Simulation summary

Calculations on CaMo2As2 in I4/mmm with DFT-PBEsol yield a lowest optical phonon at the zone centre (negative if imaginary) of 99.32 cm⁻¹. Calculations on B2AsSb in R3m (external pressure of 8 GPa) with DFT-PBEsol yield a volume of 14.9 Å³/atom. With DFT-PBEsol, we obtain for GaAlPSb in Pmm2 (ε_[010] = -1.2%, uniaxial) a lattice constant a of 4.091 Å, a lattice constant b of 4.044 Å, a lattice constant c of 5.833 Å, a density of 4.292 g/cm³, a mean distance to the nearest neighbour of 2.454 Å and a shortest distance from Sb to its first shell of neighbours of 2.588 Å. Calculations on K5Na3S4 in P-43m with hybrid DFT (HSE06) (remark: doubtful: it includes the strain energy of another functional's geometry) yield an energy of mixing from Na2S and K2S in the Fm-3m structure of 50.43 meV/atom. With DFT-PBEsol, we obtain for MgIn2GeN4 in I-4 a lowest optical phonon at the zone centre (negative if imaginary) of 136.2 cm⁻¹. Calculations on 4H-Ag in P63/mmc (started as P63/mmc) with PBE+D3(BJ) yield a density of states within about 0.2 eV of the Fermi level of 0.270 states/eV per atom and an energy relative to the fcc structure of 3.56 meV/atom. With DFT-PBEsol, we obtain for BaAlSiH in P3m1 a hole mass (harmonic mean over directions) of 2.814 m_e, a shear modulus (Hill average) of 41.44 GPa, a Young's modulus (Hill average) of 98.79 GPa, an elastic constant C11 of 136.7 GPa and an elastic constant C12 of 33.39 GPa. With DFT-PBE, we obtain for AlB2-type TiB2 in P6/mmm (under biaxial strain of -1.5% in the (0001) plane) a density of states within about 0.2 eV of the Fermi level of 0.125 states/eV per atom. With DFT-PBEsol, we obtain for LaN2 in Fm-3m a formation energy of 0.39 eV/atom. Calculations on BeCdSSe in P3m1 (under biaxial strain of -1.2% in the (0001) plane) with DFT-PBEsol yield a lattice constant a of 3.752 Å, a lattice constant c of 6.622 Å, a density of 4.780 g/cm³, a mean distance to the nearest neighbour of 2.277 Å, a shortest distance from Be to its first shell of neighbours of 2.193 Å and a longest distance from Be to its first shell of neighbours of 2.246 Å. Calculations on SiC in Cmmm (+4.5% shear strain between [010] and [100]) with r2SCAN+D3(BJ) yield an energy relative to the unstrained cell of 1.316 meV/atom and a shear stress of 0.696 GPa. Calculations on TiTa2C3 in P-3m1 with DFT-PBEsol yield a density of 11.62 g/cm³, a mean distance to the nearest neighbour of 2.192 Å, a lattice constant a of 3.113 Å, a lattice constant c of 7.592 Å and a mean distance from the Ti site to its 6 nearest neighbours of 2.180 Å. Calculations on Zr2CP in P-3m1 with DFT (LDA) yield a density of states within about 0.2 eV of the Fermi level of 0.575 states/eV per atom and a mean Fermi velocity of 3.243 10⁵ m/s. Calculations on cubic ZrC (under biaxial strain of +0.75% in the (001) plane) with DFT-PBEsol yield a resistivity from phonons at 300 K (in the basal plane) of 17.37 μΩ cm, a resistivity from phonons at 300 K (along c) of 16.63 μΩ cm, an electron-phonon coupling constant λ of 0.178 and an electrons' mean free path at 300 K of 20.83 nm. Experiment gives unstrained ZrC (Fm-3m) a resistivity of 42 μΩ cm (298 K). Experiment gives unstrained ZrC (cubic, Fm-3m) a resistivity of 70 μΩ cm. Calculations on hexagonal close-packed Re (under biaxial strain of -1.2% in the (0001) plane) with AM05 yield a calculated band gap of 0.00 eV. Experiment gives unstrained Re (P63/mmc) a band gap of 0 eV (a metal, no gap). Calculations on rocksalt BaS in Fm-3m (external pressure of 2 GPa) with DFT-PBEsol yield a volume of 30.6 Å³/atom. Experimentally, BaS (Fm-3m) at ambient pressure has a volume of 32.58 Å³/atom (diffraction). Calculations on MgZnO2 in P-6m2 (under biaxial strain of +1% in the (0001) plane) with PET-MAD-S 1.6 (machine-learned potential) yield a volume of 11.3 Å³/atom. Calculations on half-Heusler MgAuSn with DFT-PBEsol yield an elastic constant C44 of 34.96 GPa, a Poisson's ratio (Hill average) of 0.327, a longitudinal speed of sound in a polycrystal of 3.726 km/s, a transverse speed of sound in a polycrystal of 1.891 km/s and an elastic Debye temperature of 225.2 K. With PET-OMat-S (machine-learned potential), we obtain for hexagonal WC in P-6m2 a volume of 10.6 Å³/atom. When it is measured, the volume is 10.38 Å³/atom (300 K, diffraction). With DFT (LDA), we obtain for Al2SeS in R3m a bulk modulus of 34 GPa. With DFT (r2SCAN), we obtain for YB6 in Pm-3m a formation energy of -0.47 eV/atom. Calculations on alpha-BeSO4 with PET-OMAD-S (machine-learned potential) (remark: without LO-TO splitting) yield a highest zone-center phonon of 1109 cm-1. With DFT (LDA), we obtain for CdHgSe2 in P-4m2 a volume of 27.8 Å³/atom. Calculations on RuAl6 in R-3 with DFT (LDA) yield a density of states within about 0.2 eV of the Fermi level of 0.265 states/eV per atom.